Simulation summary

monoclinic Hf$_3$CuGa$_3$ [C2/m, no. 12] by r²SCAN → formation energy -0.52 eV per atom
orthorhombic Sb(SO$_4$)F$_3$ [P2$_1$2$_1$2$_1$, no. 19] by HSE06+D3 → formation energy -1.68 eV per atom
Rb2Pt3S4 [Fmmm] by HSE06 → formation energy -0.88 eV per atom
rhombohedral CuGeAsTe [R3m, no. 160] by r²SCAN+rVV10 → formation energy -0.04 eV per atom
orthorhombic ScIn$_2$ [Cmmm, no. 65] by r²SCAN → formation energy -0.47 eV per atom
monoclinic C$_4$H$_4$N$_8$ [P2$_1$/c, no. 14] by r²SCAN → formation energy 0.15 eV per atom
(AsSF3)(NSF3)15 [Cm] by HSE06+D3 → formation energy -0.85 eV per atom
HfTi3N4 [Cmmm] by r²SCAN → formation energy -1.91 eV per atom
orthorhombic Ca$_2$TmGaSe$_5$ [Cmc2$_1$, no. 36] by r²SCAN+rVV10 → formation energy -1.81 eV per atom
orthorhombic Mn$_{11}$Sb$_8$ [Pnma, no. 62] by r²SCAN → formation energy -0.03 eV per atom
trigonal Gd$_2$O$_2$Se (gadolinium oxyselenide) [P$\bar{3}$m1, no. 164] by r²SCAN → formation energy -3.34 eV per atom
orthorhombic KTiTaO$_5$ [Pnma, no. 62] by HSEsol → formation energy -2.98 eV per atom
monoclinic Sr$_7$W$_4$O$_{19}$ [C2/m, no. 12] by r²SCAN → formation energy -2.96 eV per atom
tetragonal Li$_2$CaTiO$_4$ [I$\bar{4}$2m, no. 121] by r²SCAN+rVV10 → formation energy -2.97 eV per atom
HfRh [Pm-3m] by r²SCAN → formation energy -0.88 eV per atom [observed: formation enthalpy = -191.6 kJ/mol (experimental value quoted from Topor and Kleppa)]
tetragonal Ti$_2$NiB$_2$ [P4/mbm, no. 127] by r²SCAN → formation energy -0.77 eV per atom
triclinic MgVO$_3$ [P$\bar{1}$, no. 2] by r²SCAN+U → formation energy -2.73 eV per atom
Ba3GeO [Pnma] by HSE06 → formation energy -1.39 eV per atom
hexagonal Sc$_2$SnC [P6$_3$/mmc, no. 194] by r²SCAN → formation energy -0.79 eV per atom
Au2InAlO4 [P-3m1] by r²SCAN → formation energy -1.53 eV per atom
YZn15V16O48 [P1] by r²SCAN+U → formation energy -2.22 eV per atom
orthorhombic Ca$_3$Ni$_2$Sn$_7$ [Cmmm, no. 65] by r²SCAN → formation energy -0.44 eV per atom
cubic Ni$_3$Si (trinickel silicide) [Pm$\bar{3}$m, no. 221] by r²SCAN → formation energy -0.43 eV per atom [observed: formation enthalpy = -149.1 kJ/mol (298 K)]
LaNi4Pt [F-43m] by r²SCAN → formation energy -0.22 eV per atom
trigonal KNiIO$_6$ (potassium nickel(IV) periodate) [P312, no. 149] by r²SCAN+U → formation energy -0.87 eV per atom
MgHgO2 [R-3m] by r²SCAN+rVV10 → formation energy -1.74 eV per atom
triclinic NiTi$_7$(CO$_3$)$_{16}$ [P$\bar{1}$, no. 2] by r²SCAN → formation energy -1.85 eV per atom
inverse spinel dizinc stannate [Imma, no. 74] by r²SCANh → formation energy -1.73 eV per atom
triclinic Bi(N$_3$)$_3$ (bismuth(III) azide) [P$\bar{1}$, no. 2] by r²SCAN+rVV10 → formation energy 0.53 eV per atom
monoclinic Ni$_3$PtSb$_8$ [P2/m, no. 10] by r²SCAN → formation energy -0.27 eV per atom
rhombohedral Sb$_4$Se$_3$ [R$\bar{3}$m, no. 166] by r²SCAN+D4 → formation energy -0.18 eV per atom
monoclinic Ca$_5$MnO$_6$ [C2/m, no. 12] by HSE06 → formation energy -2.80 eV per atom